Computed values

formula	space group	system	theory	remark	result	observed
As2Ga4PSb	Cm	-	DFT-PBE	-	lowest optical phonon at the zone centre (negative if imaginary) 50.95 cm⁻¹	-
Ge3O8Sn	Immm	-	PBE+D3(BJ)	-	mean electron effective mass 0.20 electron masses	-
InN4Sc3	C2/m	-	revPBE	-	hole mass (harmonic mean over directions) 0.599 m_e	-
Al2La3O9Ti	Cmmm	ε_biax = +1.6% in the (001) plane, all other strains zero	WC	-	density of states within about 0.4 eV of the Fermi level 0.251 states/eV per atom; spin polarisation near the Fermi level 45.33 %; largest spin moment on one atom 0.665 μB	-
NbO6Pb2Ru	P4/mcc	-	DFT-PBE	-	largest spin moment on one atom 0.608 μB; energy relative to the I4/m order 13.83 meV/atom	-
O6SnSr2Ti	P4/mmm	at p = 2 GPa	DFT-r2SCAN	-	volume 12.6 Å³ per atom	-
GeHfO8Si2	Pm	-	DFT-PBE	-	formation energy -2.48 eV per atom	-
hexagonal GST-147	P-3m1	ε_biax = -2.4% in the (0001) plane	HSE06@PBE	doubtful: the step to a band edge, which was taken from another method's bands, may not hold here	theoretical smallest direct gap 0.410 eV	-
hafnium titanate (HfTiO4)	I-4m2	at p = 20 GPa	PBE+U	-	lowest optical phonon at the zone centre (negative if imaginary) 116.9 cm⁻¹	-
BiMnSn	Fmmm	-	DFT (LDA)	-	formation energy 0.22 eV per atom	-
BaPd2Sb2	P4/mmm	-	DFT-PBEsol	-	volume 24.7 Å³ per atom	-
Al2O6PbSn	P4/mmm	-	DFT-PBEsol	-	density of states within about 0.2 eV of the Fermi level 0.241 states/eV per atom	-
AuCuSn8	C222	-	PET-MAD-S 1.6 (machine-learned potential)	-	formation energy 0.09 eV per atom	-
sodium antimonate (NaSbO3)	P4/mbm	-	DFT-PBE	doubtful; without LO-TO splitting	highest zone-center phonon frequency 678 cm⁻¹	-
silver antimony telluride (AgSbTe2)	R3m	-	DFT-PBE	-	density 5.462 g/cm³; mean distance to the nearest neighbour 2.840 Å; lattice constant a 5.043 Å; lattice constant c 20.07 Å; mean distance from the Ag site to its 4 nearest neighbours 2.933 Å	AgSbTe2 (Fm-3m): density 7.12 g/cm³ (composition may be Ag19Sb29Te52)
CaO6PbTi2	P4mm	-	DFT-PBEsol	-	hole mass (harmonic mean over directions) 0.519 m_e	-
Sn2SSe	-	sheet, -1.2% uniaxial strain along a shortest lattice vector	HSE06@PBE	-	theoretical smallest direct gap 1.305 eV	-
AgCu3Ni2Sn2	R3m	-	DFT-PBE	-	volume 14.8 Å³ per atom	-
AuSSbSe	R3m	-	optB88-vdW	-	theoretical band gap 0.00 eV	-
Ge6TbV6	P6/mmm	-	DFT-PBE	-	lattice constant a 5.259 Å; lattice constant c 8.478 Å	-
AlAsCuI	-	sheet, under an in-plane biaxial strain of +2.4%	PET-OMat-S (machine-learned potential)	-	energy relative to the unstrained cell 7.035 meV/atom; mean in-plane stress, positive in tension 1.285 N/m	-
barium selenide (BaSe)	Fm-3m	constrained to the BaS lattice	PET-OMat-S+D3(BJ) (machine-learned potential)	-	bulk modulus 57 GPa	BaSe (Fm-3m): bulk modulus 43 GPa (high-pressure x-ray diffraction)
GeSi7	Pmm2	-	DFT (LDA)	-	lowest optical phonon at the zone centre (negative if imaginary) 108.8 cm⁻¹	-
AlN3Sc2	C2/m	uniaxially strained by -4.5% along [100]	DFT-PBE	doubtful: the gap is so narrow that the bands may be inverted	mean electron effective mass 0.26 electron masses	-
silica (SiO2)	C2/c	ε_biax = -0.75% in the (001) plane	DFT-HSE06	-	theoretical smallest direct gap 7.375 eV	unstrained SiO2 (P42/mnm): optical gap 8.75 eV (single crystal, 290 K, optical absorption threshold)
NiPtRu2	Pmmm	-	DFT-r2SCAN	-	density of states within about 0.2 eV of the Fermi level 1.359 states/eV per atom; mean Fermi velocity 3.107 10⁵ m/s	-
Ba3Co4Pt4	Cmcm	-	DFT-PBE	-	volume 22.0 Å³ per atom	-
InAlSe3	P63/mmc	-	SevenNet-0 (machine-learned potential)	without LO-TO splitting	highest zone-center phonon frequency 324 cm⁻¹	-
Ag3Cu3Al2	R-3m	-	SevenNet-l3i5 (machine-learned potential)	without LO-TO splitting	highest zone-center phonon frequency 241 cm⁻¹	-
AuCu3Sn4	C2/m	ε_biax = -1.5% in the (001) plane	DFT-PBEsol	-	theoretical band gap 0.00 eV	-
GeO6Sr2V	P-3m1	-	DFT-PBEsol	-	formation energy -2.39 eV per atom	-
vacancy-ordered double perovskite cesium hexabromostannate	-	-	HSEsol	-	theoretical band gap 2.33 eV	-